First-principles data

compound & space group & system & functional & result & expt. \\
\hline
CuPt-ordered Ga0.5Al0.5As & R3m & - & HSE06@PBE & calculated band gap 1.38 eV & - \\
Sr3CuFe2O6 & P4/mmm & - & PET-OMat-S (machine-learned potential) & bulk elastic modulus 97 GPa & - \\
Mo2Se3Te & Pmm2 & -2.25% biaxial strain in the (010) plane & HSE06@PBE & calculated lowest direct band-gap energy E_dir 1.171 eV & Mo2Se3Te (alloy, P63/mmc): optical gap = 1.42 eV (1 layer, photoluminescence peak) \\
3C-gallium phosphide & - & - & HSE & calculated band gap 2.34 eV & band gap = 2.3 eV (zinc-blende, indirect) \\
ordered SrZr0.5Hf0.5O3 & P4/mmm & - & RPBE & calculated lowest direct band-gap energy E_dir 3.814 eV & - \\
ordered Hf0.25Ti0.25Zr0.5O2 & P-42m & - & GGA-PBEsol & lattice parameter along the a axis 5.045 angstrom; unit cell dimension c 5.027 angstrom; theoretical density 6.968 g/cm3; mean nearest-neighbour (NN) spacing 1.984 angstrom; distance from hafnium to the closest atom in its first coordination shell 2.069 angstrom; distance from Hf to its farthest first-shell neighbor 2.318 angstrom & - \\
Mo2S3Te & Imm2 & +2.25% biaxial strain in the (010) plane & MACE-MPA-0+D3(BJ) (machine-learned potential) & energy relative to the unstrained structure 15.12 meV per atom; mean in-plane stress σ_∥ (positive = tensile) 5.123 GPa & - \\
iron disulfide & Pnnm & same cell size and shape as FeSe2 & GGA-PBEsol & bulk elastic modulus 53 GPa & FeS2 (Pnnm): bulk modulus = 146.5 GPa (powder, high-pressure X-ray diffraction) \\
tungsten mononitride & P6_3mc & - & r²SCAN & lattice parameter along the a axis 2.903 angstrom; unit cell dimension c 6.443 angstrom; theoretical density 13.97 g/cm3; mean nearest-neighbour (NN) spacing 1.998 angstrom; shortest W nearest-neighbor distance 1.998 angstrom & WN (hexagonal, P-6m2): density = 15940 kg/m³ \\
O3-type sodium chromium disulfide & - & -3% biaxial strain parallel to (0001), zero out-of-plane strain & GGA-PBE & maximum local spin moment 2.680 Bohr magnetons & unstrained NaCrS2 (R-3m): ordered moment = 2.48 μB (for Cr, powder neutron diffraction) \\
magnesium zirconate & P4mm & - & GW (G0W0@PBE) & calculated band gap 3.46 eV & - \\
scandium(III) selenide & Pnma & (100) in-plane biaxial strain of -1% & r²SCAN & average electron effective mass 0.54 m0 & - \\
MnPtGa & F-43m & same cell size and shape as MnPtSb & GGA-PBEsol & lowest optical-branch frequency at the BZ center (negative for an imaginary mode) 120.3 cm-1 & - \\
AuNiO2 & P-4m2 & +1.2% uniaxial deformation along [110] & GGA-PBEsol & mean lateral strain ε_lat -0.487 % & - \\
GaAlO3 & Cm & +3% uniaxial strain along [001] & HSE06@PBE & calculated band gap 4.83 eV & GaAlO3 (alloy, R-3c): band gap = 6.45 eV (film, XPS energy-loss onset) \\
ordered Sc0.5In0.5N & R-3m & (10-10) in-plane biaxial strain of +3% & GGA-PBE & cell volume per atom 12.9 Å³ per atom & - \\